Benchmark for Mn3B4 (Immm)

Lattice thermal conductivity at 300 K. Calculations give 60 W/(m K) with DFT-r2SCAN. Experiment gives 8.6 W/(m K) (thermal conductivity) and 8.58 W/(m K) (thermal conductivity).

Volume. Calculations give 7.99 Å³/atom with MS2, 8.046 Å³/atom with r2SCAN-L, 7.89 Å³/atom with optB86b-vdW, 8.5 Å³/atom with LAK, 7.95 Å³/atom with DFT-PBE, 7.72 Å³/atom with DFT-PBEsol, 8.78 Å³/atom with PBE0, 7.47 Å³/atom with DFT (LDA), 8.31 Å³/atom with vdW-DF2, 8.12 Å³/atom with HSE06+D3, 7.537 Å³/atom with MACE-MPA-0 (machine-learned potential), 8.13 Å³/atom with DFT-r2SCAN, 7.87 Å³/atom with rev-vdW-DF2 and 8.97 Å³/atom with DFT-HSE06. In the lab it is 8.24 Å³/atom (diffraction).

Resistivity at 300 K. Calculations give 34 μΩ cm with DFT-PBEsol and 33.83 μΩ cm with phonons alone in PBEsol, with the spins held in order, at 300 K. Experiment gives 62 μΩ cm (293 K).